DFT results

compound, space group, system, theory, remark, highest phonon wavenumber at q = 0 (without LO–TO splitting) [cm⁻¹], measured
Ga4P2AsSb, P3m1, uniaxially strained by +1% along [1-100], SG4, without LO-TO splitting, 361, -
SrPd2As2, I4/mmm, -, PET-OMat-S (machine-learned potential), without LO-TO splitting, 196, -
SrMg3SnN4, Cm, -, PBEsol, without LO-TO splitting, 699, -
YAg2Al3, P6/mmm, -, r²SCAN, without LO-TO splitting, 427, -
VRu, P4/mmm, -, HISS+SOC, without LO-TO splitting, 118, -
1T-palladium diselenide, -, uniaxially strained by +1% along [0001], rev-vdW-DF2, without LO-TO splitting, 221, "unstrained PdSe2 (orthorhombic puckered pentagonal layered, Pbca): highest zone-centre phonon 271.5 cm⁻¹ (300 K, Raman)"
rubidium hexafluorotantalate, Fm-3m, uniaxially strained by -1% along [001], r²SCAN+D3(BJ)-ATM, without LO-TO splitting, 697, -
Sc3As2S, P-3m1, (0001) in-plane biaxial strain of +1.2%, PBEsol, without LO-TO splitting, 296, -
LaGaAl, P63/mmc, -, HSE06, without LO-TO splitting, 336, -
germanium carbide, P42/mnm, -, GFN1-xTB (tight binding), without LO-TO splitting, 700, -
RuPd2NiGe2, P-4m2, +1.5% uniaxial strain along [001], PET-OMat-S (machine-learned potential), without LO-TO splitting, 269, -
Ti2V2CN, Imm2, -, PBEsol, without LO-TO splitting, 769, -
AgPdH3, P63/mmc, in the KPdH3 lattice, HSE06, without LO-TO splitting, 1430, -
β-Ga2Se3, Cc, +3% biaxial strain in the (010) plane, PBEsol, without LO-TO splitting, 272, -
CsK3Au2Bi2, Pm, -, PBEsol, without LO-TO splitting, 153, -
Mg2Pb3, R-3m, +2.4% [0001]/[11-20] shear strain, EAM (force field), doubtful: it relaxed to a cell whose proportions differ from the given one's by over 8%; without LO-TO splitting, 188, -
ZrAg5, P-62m, -, PET-OMAD-S (machine-learned potential), without LO-TO splitting, 188, -
BaSr2ZnSi2O8, P-3m1, -, r²SCAN, without LO-TO splitting, 1014, -
15R-silicon carbide, -, uniaxially strained by -1.6% along [11-20], Tersoff (force field), without LO-TO splitting, 1000, "unstrained SiC (15R, R3m): highest zone-centre phonon 965 cm⁻¹ (Raman)"
aluminum diboride, P6/mmm, -, PET-OMAD-S (machine-learned potential), without LO-TO splitting, 938, "highest zone-centre phonon 980 cm⁻¹ (hexagonal AlB2-type, Raman scattering)"
Sn5GeSi3C3, Cm, "(010)-plane biaxial strain: +2%, cell clamped out of plane", r²SCAN, without LO-TO splitting, 543, -
ordered AlAs0.2Sb0.8, R3m, -, PET-MAD-S 1.6 (machine-learned potential), without LO-TO splitting, 354, -
YTiAl4, F-43m, -, N12, without LO-TO splitting, 459, -
tellurium disulfide, R-3m, -, vdW-DF3-opt2, without LO-TO splitting, 293, -
Nb4Si3GeTe4, I-42m, -, rVV10, without LO-TO splitting, 391, -
ordered Ba0.5Sr0.5Ag2, Immm, -, r²SCAN, without LO-TO splitting, 140, -
cesium hydride, P63/mmc, -, PBEsol, without LO-TO splitting, 725, -
V5Zn, Cmmm, in the V5Au lattice, PET-MAD-S 1.6 (machine-learned potential), without LO-TO splitting, 271, -
Pt5GaP, P4/mmm, -, HSEsol, without LO-TO splitting, 372, -
WCuNi2, I-4m2, in the WPtNi2 lattice, r²SCAN, without LO-TO splitting, 213, -
ordered Cd0.2Zn0.8Se, R3m, (0001) in-plane biaxial strain of -2.25%, HSE06, without LO-TO splitting, 247, -
Zr2MgIn, Pmmm, -, PET-OMAD-S (machine-learned potential), without LO-TO splitting, 275, -